Within HSE06, Pt2ThO4 (space group I41/a) is found to have a calculated minimum direct band gap of 1.91 eV. Within PBE, SnF$_{4}$ (stannic fluoride) (space group I4$_{1}$22) is found to have a magnetization M of 0.00 μB/atom. Within r2SCAN+rVV10, CsTlCd3Te4 (space group Ima2) is found to have a bulk elastic modulus of 19 GPa. tetragonal bismuth(III) oxyiodide (start: r²SCAN) was studied in GW (G0W0@r2SCAN), where its calculated energy gap equals 2.76 eV. As measured, it has a band gap of 1.9 eV (tetragonal, powder, UV-vis diffuse reflectance). Within r2SCAN+U, FeCrO3 (space group P21/c) is found to have a V/N of 9.9 Å³ per atom. Within r2SCAN, NaAlSi3O8 (space group P2) is found to have a magnetization M of 0.00 μB/atom. RbCeTe$_{2}$ (space group R$\bar{3}$m) was studied in r2SCAN+rVV10, where its magnetization M equals 0.00 μB/atom. orthorhombic inverse perovskite Ca$_{3}$SiO (space group Pnma) was studied in r2SCAN, where its V/N equals 20.8 Å³ per atom. In the lab, it shows a volume of 20.98 Å³/atom (diffraction). Ba2PdTe (space group R-3m) was studied in HSE06, where its calculated minimum direct band gap equals 1.10 eV. Within r2SCAN+U, Ba$_{2}$GdWO$_{6}$ (space group C2/m) is found to have a magnetization M of 0.00 μB/atom. Within r2SCAN, Ti$_{2}$O$_{3}$Cl$_{2}$ (space group I2$_{1}$3) is found to have an E$_{form}$ of -2.72 eV/atom. Sr$_{2}$Pb$_{2}$CuFeO$_{6}$ (space group Pnc2) was studied in a test of r2SCAN+U's magnetic order (no splitting calculated), where its average altermagnetic spin splitting (HSE06) equals 0.000 eV. Ir$_{3}$Te$_{2}$I$_{5}$ (space group P$\bar{1}$) was studied in r2SCAN+rVV10, where its E$_{form}$ equals -0.19 eV/atom. MnCoIrGe (space group F$\bar{4}$3m) (transition: Curie) was studied in PBE force theorem, Monte Carlo, where its Curie temperature from the magnetic force theorem equals 951 K. wolframite-type gallium orthotantalate (space group P2/c) was studied in r2SCANh, where its magnetization M equals 0.00 μB/atom. NaLiBa$_{2}$F$_{6}$ (space group Fm$\bar{3}$m) was studied in PBEsol, where its V/N equals 13.4 Å³ per atom. Within r2SCAN+U+rVV10, MnI$_{2}$ (manganous iodide) (space group P4$_{2}$/nmc) is found to have a magnetization M of 0.00 μB/atom. CsMgF$_{3}$ (caesium magnesium fluoride) (space group P6$_{3}$/mmc) was studied in r2SCAN, where its centre of gravity of the occupied Cs p-orbital PDOS equals -4.30 eV. The (101) surface of YReSi (space group Pnma) was studied in r2SCAN, where its work function equals 2.98 eV. Rb2NaTlF6 (space group Fm-3m) was studied in r2SCAN0, where its magnetization M equals 0.00 μB/atom. Within G0W0@r2SCAN, NaMoO$_{2}$ (space group P$\bar{1}$) (start: r²SCAN) is found to have a min. E$_{g}$^dir (G0W0, r2SCAN start) of 2.14 eV and an E$_{g}$,dir − E$_{g}$ (G0W0 on r2SCAN) of 0.14 eV. Within r2SCAN, Sc$_{2}$MgSi$_{2}$ (space group P4/mbm) is found to have a magnetization M of 0.00 μB/atom. Within r2SCAN+U+rVV10, K$_{2}$NiMnCl$_{6}$ (space group P2$_{1}$/m) is found to have an E$_{form}$ of -1.71 eV/atom. SrBe2P2 (space group I4/mmm) was studied in PBE, where its magnetization M equals 0.00 μB/atom.